According to EAM (force field), tetragonal Co₇Fe₈Ni (P4/mmm, No. 123) (-3% biaxial strain parallel to (001)) has a strain energy of 7.043 meV atom⁻¹ and a mean in-plane stress σ∥ (positive = tensile) of -3.081 GPa.
At the GW (G0W0 from LDA) level, hexagonal diamond silicon (P6₃/mmc, No. 194) ((0001) plane strained biaxially by -2.25%, remaining dimensions unchanged) shows a theoretical direct gap Eg,dir of 1.959 eV. When unstrained Si (Fd-3m) is measured, the smallest direct gap is 3.37 eV (298 K).
At the DFT-PBE level, EuCo2Si2 (I4/mmm) (-3% biaxial strain in the (001) plane, other dimensions held) (remark: doubtful) shows a DOS within ~0.2 eV of EF of 0.918 states/eV per atom and an electron spin polarization in an energy window around EF of 49.02 %.
According to MEAM (force field), Sm-type lithium has an isotropic shear modulus μ (Hill approximation) of 5.41 GPa, a modulus of elasticity (Hill average) of 14.32 GPa, an elastic tensor component C11 of 21.15 GPa, an elastic tensor component C12 of 11.51 GPa, an elastic tensor component C13 of 6.39 GPa and an elastic tensor component C33 of 30.96 GPa. When Li (phase not stated) is measured, the Young's modulus is 11.5 GPa (83 K, low reliability). When Li (β (bcc, A2), Im-3m) is measured, the shear modulus is 4.2 GPa.
At the EAM (force field) level, cubic Ta (tantalum) (Im3̄m, No. 229) shows a V/N of 18.0 Å³/atom. When it is measured, the volume is 18.01 Å³/atom (diffraction).
According to DFT-PBEsol, hexagonal Ge₃W₅ (P6₃/mcm, No. 193) (+0.5% biaxial strain parallel to (101̄0)) has a DOS within ~0.4 eV of EF of 0.694 states/eV per atom, a strain energy of 0.885 meV atom⁻¹ and a mean in-plane stress σ∥ (positive = tensile) of 1.812 GPa.
According to PET-OMat-S (machine-learned potential), orthorhombic C₂Ge₂Si₃Sn (Cmm2, No. 35) has a bulk modulus B0 of 93 GPa.
According to DFT-PBEsol, Co2PtAl2 (I4/mmm) has a magnetization M of 0.53 Bohr magnetons per atom.
At the rVV10 level, MoSTe (R3m) shows a theoretical band gap of 0.00 eV.
According to PBE+D4, antifluorite lithium oxide has a me* of 0.52 mₑ.
According to rSCAN, cubic CdFe₅O₈ (F4̄3m, No. 216) has a theoretical band gap of 0.00 eV.
According to optB88-vdW, GeSiO4 (C2) (+2.4% uniaxial strain along [100]) (remark: doubtful) has a harmonic average of the effective mass of holes over crystal directions of 1.971 mₑ.
At the DFT-PBE level, orthorhombic Ag₂Mg (Cmcm, No. 63) shows a DOS within ~0.4 eV of EF of 0.313 states/eV per atom.
According to rev-vdW-DF2, Cd2Bi2Te5 (P-3m1) (-0.75% uniaxial strain along [1-100]) has an avg. transverse strain εT of 0.244 %.
At the DFT-PBE level, tetragonal AlLa₂O₆Ru (I4/m, No. 87) (-2.4% [001] uniaxial strain) shows a DOS within ~0.2 eV of EF of 0.369 states/eV per atom, an electron spin polarization in an energy window around EF of -91.32 %, a largest single-site spin moment (m_max) of 0.542 Bohr magnetons, a strain energy of 5.290 meV atom⁻¹ and a stress along the uniaxial loading direction (positive for tension) of -6.599 GPa.
According to PBE+D3, cubic AlN (aluminum nitride) (Fm3̄m, No. 225) has a theoretical band gap of 4.48 eV. Experiment gives AlN (wurtzite, P63mc) a band gap of 6.2 eV (298 K).